Calculated properties

1. BaMg2Si2 (I4/mmm): optB86b-vdW net magnetic moment 0.00 μB per atom
2. Cd4TeSe2S (I-42m, tetragonal): HSE06 calculated band gap 1.56 eV
3. Hg3BeTe4 (P-43m, cubic), (110) facet: r2SCAN+rVV10 surface energy 0.30 J/m²
4. MgRh3O6 (P2/m): r2SCAN formation energy -1.26 eV per atom
5. TiCuSiAs (P4/nmm, tetragonal), (113) facet: r2SCAN work function 4.58 eV
6. MnNi15Zn4 (P4/mmm, tetragonal): r2SCAN net magnetic moment 0.53 μB per atom
7. Hg2Ge2As3P (C2, monoclinic): r2SCAN+rVV10 net magnetic moment 0.00 μB per atom
8. CdBeS2 (Pna21, orthorhombic): r2SCAN volume 19.1 Å³ per atom
9. wurtzite BeO (P63mc): r2SCAN+rVV10 density 3.03 g/cm³, energy above competing phases -2986 meV/atom, cohesive energy 6.37 eV/atom [experiment: density = 3000 kg/m³ (300 K), cohesive energy = 280.55 kcal/mol (single crystal, atomization enthalpy at 298.15 K)]
10. AuSbTe (C2/c, monoclinic), (110) facet: r2SCAN+rVV10 surface energy 0.40 J/m²
11. ordered In0.75Ga0.25P (I-42m, tetragonal): r2SCAN+rVV10 change of the mean refractive index with pressure -17.01 10⁻³ per GPa, largest stress-optic coefficient 23.19 per TPa, largest acousto-optic figure of merit for longitudinal sound 37.37 10⁻¹⁵ s³/kg, largest Brillouin figure n⁷p²/ρv 453 10⁻⁹ m² s/kg
12. zinc antimonate (ZnSb2O6) (P42/mnm, tetragonal): r2SCAN bulk modulus 197 GPa
13. In2Ta3Cl9 (C2/m): r2SCAN shear modulus 5 GPa, Young's modulus 14 GPa
14. A15 Zr3Sn: r2SCAN largest atomic moment 0.17 μB, magnetisation 0.13 T, size of the spin polarisation at Fermi level 17 %, lead of parallel spins over the best other order 7 meV per magnetic atom
15. Magnéli phase tetravanadium heptoxide: r2SCAN volume 10.0 Å³ per atom [experiment: volume = 9.82 Å³/atom (diffraction)]
16. Ba2Mg3H10 (C2/m, monoclinic): r2SCAN density 3.12 g/cm³, energy above competing phases -2 meV/atom, cohesive energy 2.64 eV/atom
17. Tm(SeO3)Cl (Pnma, orthorhombic): r2SCAN+rVV10 (remark: 4f moments left out) net magnetic moment 0.00 μB per atom
18. In3Se2 (R-3m, rhombohedral): r2SCAN spin polarisation of the current, negative for the minority spin 0.00 %, lowest plasma frequency of any direction 3.51 eV, highest plasma frequency of any direction 3.66 eV, resistivity times mean free path 29.5 10⁻¹⁶ Ω m², resistivity times mean free path, along the best axis 28.2 10⁻¹⁶ Ω m², resistivity times mean free path, along the worst axis 32.4 10⁻¹⁶ Ω m²
19. Ag2BeSnS4 (I-42m, tetragonal): strained cells' levels (r2SCAN, without spin-orbit coupling) electrons' deformation potential 3.8 eV
20. Ti3Sn (Pm-3n), (211) surface: r2SCAN work function 3.75 eV
21. HfAu3 (Pmmn, orthorhombic): r2SCAN root-mean-square Fermi velocity 6.25 10⁵ m/s, plasma frequency along a 4.50 eV, plasma frequency along b 5.72 eV, plasma frequency along c 3.70 eV
22. Fe3Co7 (C2/m): r2SCAN bulk modulus 201 GPa
23. CdGaAlS4 (I-4): PBEsol, with the gap widened to HSE06's electronic permittivity with the gap widened to HSE06's 4.8, static permittivity with the gap widened to HSE06's 8.1
24. Nb4W3Mo2 (P-3m1): r2SCAN calculated band gap 0.00 eV